Computed values

At the WC level, a two-dimensional crystal of VReS4 shows a calculated smallest direct gap of 1.328 eV.
At the DFT-PBEsol level, Cd2NiH4 [Cmmm] shows a formation energy of 0.10 eV per atom.
At the SevenNet-l3i5 (machine-learned potential) level, NaLiBi2O6 [R3] shows a bulk modulus of 53 GPa.
According to DFT (LDA), ordered Mg0.5Zn0.5F2 [Cmmm] has a formation energy of -3.16 eV per atom.
According to PET-MAD-S 1.6 (machine-learned potential), CaCl2 [Fm-3m] (remark: without LO-TO splitting) has a highest zone-center phonon frequency of 200 cm⁻¹.
At the PET-OMAD-S (machine-learned potential) level, ordered Nb0.5Ta0.5C [P4/mmm] shows a formation energy of -0.66 eV per atom.
At the rev-vdW-DF2 level, HfSiCSn [P3m1] (remark: doubtful: it includes the strain energy of another functional's geometry) shows a formation energy of 0.35 eV per atom.
According to r2SCAN+D3(BJ), W3MoS6Te2 [Pm] (+1.5% biaxial strain in the (001) plane, other dimensions held) has a calculated smallest direct gap of 1.416 eV.
At the WC level, Ru2IrCuAl4 [Pmmm] (+2.25% biaxial strain in the (100) plane) shows a density of states within about 0.2 eV of the Fermi level of 0.279 states/eV per atom.
At the DFT (r2SCAN) level, TiW [Cmmm] shows a lowest optical phonon at the zone centre (negative if imaginary) of 149.5 cm⁻¹.
According to r2SCAN+SOC, ThGa [Cmcm] has a volume of 25.7 Å³ per atom. As measured, ThGa (Pnma) has a volume of 25.58 Å³/atom (diffraction).
At the GW (G₀W₀@PBE) level, AlN [F-43m] shows a calculated smallest direct gap of 5.506 eV. Experimentally, AlN (F-43m) has a smallest direct gap of 5.93 eV (film, spectroscopic ellipsometry).
According to PBE+D3(BJ), NbPtSe2Te2 [P2/m] (external pressure of 2 GPa) has a longest distance from Te to its first shell of neighbours of 2.754 Å and a change in volume of -4.116 %.
At the DFT-PBE level, BiSeCl [Pnma] shows a volume of 29.2 Å³ per atom.
At the GW (G₀W₀@PBE) level, H4NF [P63mc] (+6.75% shear strain between [1-100] and [0001]) shows a calculated smallest direct gap of 9.802 eV.
At the DFT-PBE level, GaAlBN3 [P3m1] shows a hole mass (harmonic mean over directions) of 0.633 m_e.
At the AM05 level, LuPb2TaO6 [P4/mmm] (remark: doubtful) shows a mean electron effective mass of 0.46 electron masses.
According to DFT (r2SCAN), ordered Hf0.5Zr0.5O2 [I41/a] (+1% (001) biaxial strain) has a strain normal to the (001) plane of -0.398 %.
At the DFT (r2SCAN) level, Ti2VTa2C5 [R-3m] (-1.5% biaxial strain in the (0001) plane) shows a strain normal to the (0001) plane of 0.892 %.
According to DFT-PBEsol, HfSn2 [P6222] (+2.4% biaxial strain in the (0001) plane) has a density of states within about 0.2 eV of the Fermi level of 0.436 states/eV per atom and a mean in-plane stress, positive in tension of 4.950 GPa.
At the spline MEAM (force field) level, Ta [Im-3m] shows a volume of 18.4 Å³ per atom. As measured, Ta (Im-3m) has a volume of 18.06 Å³/atom (diffraction).
At the DFT-PBE level, SnSiO4 [P2] (+0.75% uniaxial strain along [010]) shows a calculated smallest direct gap of 2.613 eV.
According to DFT (LDA), ReSSe [P-6m2] (same cell size and shape as WSSe) has a net magnetic moment of 0.00 μB per atom.
According to DFT-PBEsol, CdAuP3 [C2/m] has a shortest distance from P to its first shell of neighbours of 2.203 Å and a longest distance from P to its first shell of neighbours of 2.642 Å.
According to GFN1-xTB (tight binding), 3R-MoSSe (remark: doubtful: it relaxed to a cell whose proportions differ from the given one's by over 8%) has a calculated smallest direct gap of 1.318 eV.
According to HSE06@PBE, In3Ga3WO12 [R3] (+1% (0001) biaxial strain) has a calculated smallest direct gap of 3.494 eV.
According to rVV10, ZnSnN2 [P-6m2] has a volume of 15.8 Å³ per atom.
According to DFT-PBEsol, ScPt [Pm-3m] (same cell size and shape as ScRu) (remark: doubtful) has a density of states within about 0.2 eV of the Fermi level of 0.569 states/eV per atom.
According to DFT-PBE, Pb2SnTiO6 [Fm-3m] has a formation energy of -1.78 eV per atom.
At the DFT (r2SCAN) level, wurtzite Si0.5Ge0.5 [P63mc] (ε_[11-20] = +2.4%, uniaxial) shows a calculated band gap of 0.29 eV. Measurements on Si0.5Ge0.5 (alloy, amorphous) find an optical gap of 1.45 eV (film, hydrogenated a-Si,Ge:H, about 50 at.% Ge, glow discharge, Tauc plot).
According to DFT-PBEsol, MnFePd3Pt3 [Amm2] (same cell size and shape as MnFePd3Ni3) has a net magnetic moment of 1.05 μB per atom.
According to DFT-PBEsol, Cs2NaInCl6 [Fm-3m] (+1.6% (001) biaxial strain) (remark: without LO-TO splitting) has a highest zone-center phonon frequency of 279 cm⁻¹. In the lab, unstrained Cs2NaInCl6 (Fm-3m) shows a highest zone-centre phonon of 294.6 cm⁻¹ (single crystal, Raman spectroscopy).